Calculated properties

Cd1 Mg4 Se6 Zn1 (space group C2/m) by PBEsol (remark: doubtful) => electron effective mass m* 0.25 m_e
L21 TaCo2Ga by r²SCAN (remark: without LO-TO splitting) => highest Γ-point phonon frequency 234 cm^-1
C3 Mo4 (space group I4/mmm) by PBEsol => average volume per atom 11 A^3/atom
SrY2O4 (strontium yttrium oxide) (space group Fd-3m) by PET-MAD-S 1.6+D3(BJ) (machine-learned potential) => G_Hill 41.13 GPa, isotropic Young's modulus in the Voigt–Reuss–Hill (VRH) scheme 110.1 GPa, C11 147.9 GPa, C12 96.13 GPa, C44 56.07 GPa, Poisson's ratio (Voigt–Reuss–Hill average) 0.338; vs measured: SrY2O4 (Pnma): shear modulus = 64 GPa (polycrystal, 99% dense, ultrasonic pulse-echo), Young's modulus = 162 GPa (polycrystal, 99% dense, ultrasonic pulse-echo)